Computed values

tetragonal Cu1 I1 [P4/nmm, tetragonal]
functional: PBE+D3(BJ)
atomic volume: 25 A^3/atom
measured: Cu1 I1 (F-43m): volume 27.74 Å³/atom (diffraction)

orthorhombic Ba1 S2 [Cmcm, orthorhombic]
functional: PET-OMat-S (machine-learned potential)
atomic volume: 34 A^3/atom
measured: Ba1 S2 (C2/c): volume 29.04 Å³/atom (diffraction)

rhombohedral ordered Zr0.75Hf0.25O2 [R-3m, rhombohedral], at 10 GPa
functional: PET-OMat-S (machine-learned potential)
atomic volume: 11 A^3/atom

tetragonal La1 O4 Ta1 [P-4m2, tetragonal]
functional: MACE-MPA-0 (machine-learned potential)
atomic volume: 13 A^3/atom
measured: La1 O4 Ta1 (Cmc21): volume 13.70 Å³/atom (diffraction)